Formula, Space group, System, Functional, Remark, Work function [eV], measured
trigonal Nb4V2C3(10-10) slab, "P31m, trigonal", t_film = 4.6 Å, HISS, -, 3.31, -
Y3PSe2, -, "(10-10) surface slab, ~14 Å thick ({211} of the parent cubic lattice), outermost Y replaced by Sc", MS-B86bl, -, 3.46, -
cubic TiTcCoSn(110) slab, "F-43m, cubic", t_film = 8.7 Å, LDA, -, 4.62, -
Hf2ZnC, -, "(10-10) film, about 8 Å thick (on the ordered crystal's own axes), with Pb for the outermost Zn", LDA, -, 3.80, -
tetragonal W2Rh3Zn(110) slab, "P4/mmm, tetragonal", t_film = 7.8 Å, GGA-PBEsol, -, 4.81, -
SrSn5, Immm, "(010) surface, 13.9 Å film", r²SCAN, "doubtful: the k-mesh, or the interpolation on it, may be too coarse", 3.91, -
rhombohedral Fe4Co3(10-11) slab, "R-3m, rhombohedral", t_film = 10.1 Å, BEEF-vdW, -, 4.30, -
triclinic Rh2Pd13(100) slab, "P-1, triclinic", t_film = 9.0 Å, HISS, -, 4.76, -
1T'-WTe2, "P21/m, monoclinic", "2D sheet, 3-layer stack", rev-vdW-DF2, -, 4.70, "WTe2 (Pmn21): work function = 4.9 eV ((001) face, laser ARPES)"
HfGeTe, -, "(100) surface slab, thickness: approx. 10 Å", HSE, -, 4.48, -
tetragonal ZrTi2In5(100) slab, "I4/mmm, tetragonal", t_film = 4.3 Å, HSEsol, -, 4.03, -
Hf3ZrTiSe9Cl, -, "2D sheet, middle dopant pair", GGA-PBEsol, -, 4.98, -